According to PET-OMat-S (machine-learned potential), Al1 Ti1 Zn1 [P6₃/mmc] has a bulk modulus B0 of 105 GPa. According to DFT-HSE06, Ir2 Pd1 Pt1 [P4/mmm] has a Debye temperature from elastic wave velocities of 370.9 K. At the DFT (LDA) level, Ir1 Mn1 Rh1 Ta1 [I-4m2] shows a magnetic moment per atom of 0.00 μ_B/atom. At the DFT-r2SCAN level, Hf1 Nb1 Sn2 Ta1 Zr1 [Ama2] shows an atomic volume of 21.0 Å^3/atom. At the DFT (LDA) level, Al6 Ni1 Ti1 [C2/m] (C2/m site ordering, fraction of unlike pairs = 83%) shows a density of states within about 0.4 eV of the Fermi energy of 0.451 states/eV per atom. According to PBEsol+DMFT, AgVO3 [C2/m] has a maximum long-time d-shell magnetic moment in the paramagnetic phase of 0.016 μB and a maximum instantaneous local moment of a d shell of 1.490 μB. According to HSE06+D3(BJ), C12H16Cl2AuN4O2 [P-1] (-1.6% biaxial strain in the (001) plane) (remark: doubtful: the average over energy may be far from the value at the Fermi level itself, and can even change the other way) has a density of states within about 0.4 eV of the Fermi energy of 0.065 states/eV per atom. At the DFT-r2SCAN level, Ag4 Al2 La1 [I4/mmm] (in the LaPd₄Al₂ lattice) shows a calculated bandgap energy of 0.00 eV. At the rSCAN level, Ag1 Hf1 Zn2 [Fm-3m] shows a density of states within about 0.2 eV of the Fermi energy of 0.437 states/eV per atom and a ⟨vF⟩ of 5.497 10⁵ m/s. At the DFT-PBEsol level, As1 Cu1 O1 Pd1 [P4/nmm] shows a formation energy per atom of -0.29 eV atom⁻¹. According to DFT-PBEsol, potassium uranate (K₂UO₄) [I4/mmm] ((100) in-plane biaxial strain of +2%) (remark: without LO-TO splitting) has a highest phonon wavenumber at q = 0 (without LO–TO splitting) of 675 cm⁻¹. At the DFT-PBEsol level, Ba1 Cu1 O1 S1 [Pmmm] (+0.75% uniaxial deformation along [001]) shows a density of states within about 0.2 eV of the Fermi energy of 0.418 states/eV per atom and a ⟨vF⟩ of 4.302 10⁵ m/s. At the DFT-PBEsol level, Ga1 Ru2 U2 [P4/mbm] shows a mass per unit volume of 13.67 g/cm^3, an average nearest-neighbor distance of 2.648 Å, an a-axis length of 7.192 Å, a c-axis length of 3.513 Å and an avg. NN distance at the Ru site (9 neighbors) of 2.780 Å. According to PET-OMAD-S (machine-learned potential), O6 Pb1 Sn2 Sr1 [P4/mmm] (under 6 GPa pressure) has an atomic volume of 13.0 Å^3/atom. According to TM, Ag1 Cl6 Fr1 K1 Sc1 [F-43m] has a median of the energy distribution of optical transitions of 8.658 eV. At the DFT-PBEsol level, Bi1 La6 S6 Sb1 [Cm] shows an atomic volume of 32.6 Å^3/atom. According to DFT (LDA), Al6 Zr1 [Fm-3m] has an atomic volume of 18.0 Å^3/atom. According to DFT-PBEsol, Fe2 In1 Y2 [Cmmm] ((010) in-plane biaxial strain of -1.6%) has a density of states within about 0.2 eV of the Fermi energy of 0.976 states/eV per atom, an E(ε) − E(0) of 5.087 meV per atom and a direction-averaged in-plane stress σip (positive for tension) of -2.502 GPa. At the evGW@r2SCAN level, AgNCO [R3m] (on the lattice of NaNCO) shows a calculated direct band gap of 4.664 eV. According to DFT-r2SCAN, As2 Ba3 Bi1 [P-62m] has a mass per unit volume of 5.386 g/cm^3, an average nearest-neighbor distance of 3.069 Å, an a-axis length of 9.034 Å, a c-axis length of 6.725 Å and an average distance from the Bi site to its first coordination shell of 2.980 Å. According to DFT-PBEsol, Fe5PtPd3Ni [P4mm] (-1.5% biaxial strain in the (100) plane) (remark: doubtful) has an E(ε) − E(0) of 8.058 meV per atom. According to rSCAN, L12 VPd₃ ((001) in-plane biaxial strain of -0.5%) (remark: doubtful: the cells may be in different spin or electronic states, so their differences needn't come from the stated change) has a magnetic moment per atom of 0.36 μ_B/atom. According to optB88-vdW, SiCl3 [R-3] (remark: doubtful) has an electron effective mass of 1.61 m_e. According to DFT-r2SCAN, Fe2 N3 Na1 Sr2 [C2/c] (-4.5% uniaxial deformation along [100]) has a maximum distance from Fe to its first-shell neighbors of 1.928 Å and a mean strain normal to the load axis of 1.529 %. At the EAM (force field) level, Al2 Ta5 W1 [P-4m2] shows a bulk modulus B0 of 171 GPa. According to mBEEF, Al5 In1 P3 Sb3 [P3m1] ((0001) in-plane biaxial strain of -1.6%) (remark: doubtful: the gap is so narrow that the bands may be crossed or inverted) has a calculated bandgap energy of 0.11 eV. At the CAM-B3LYP level, Cd1 Li2 Si1 [F-43m] shows a calculated direct band gap of 3.722 eV. According to PBEsol+SOC, Co2FeSi [Fm-3m] (+5.4% shear strain between [001] and [110]) has a highest spin moment of any atom of 2.665 μB and a largest single-atom μ_orb (magnitude) of 0.066 μB. In experiments on unstrained Co2FeSi (L2_1 full Heusler, Fm-3m), the ordered moment is 2.6 μB (for Fe, 300 K, XMCD at L2). At the HSE06+D3 level, Al1 Ga3 S1 Se3 [P3m1] ((0001) in-plane biaxial strain of +0.75%) shows a calculated bandgap energy of 1.91 eV. According to Stillinger-Weber (force field), Hg3 S4 Se2 Zn3 [P3m1] (remark: without LO-TO splitting) has a highest phonon wavenumber at q = 0 (without LO–TO splitting) of 445 cm⁻¹. At the PET-OMat-S (machine-learned potential) level, Hf1 N2 Si1 Ti4 [P-6m2] (remark: without LO-TO splitting) shows a highest phonon wavenumber at q = 0 (without LO–TO splitting) of 559 cm⁻¹. According to DFT-HSE06, Ge1 Pb4 S2 Se3 [R-3m] ((11-20) in-plane biaxial strain of -1.5%) has a c-axis length of 51.20 Å, a mass per unit volume of 7.610 g/cm^3, an average nearest-neighbor distance of 2.910 Å, a minimum first-shell coordination distance d_min of S of 2.934 Å, a maximum distance from S to its first-shell neighbors of 2.981 Å and a lattice strain perpendicular to the (11-20) planes of 1.079 %.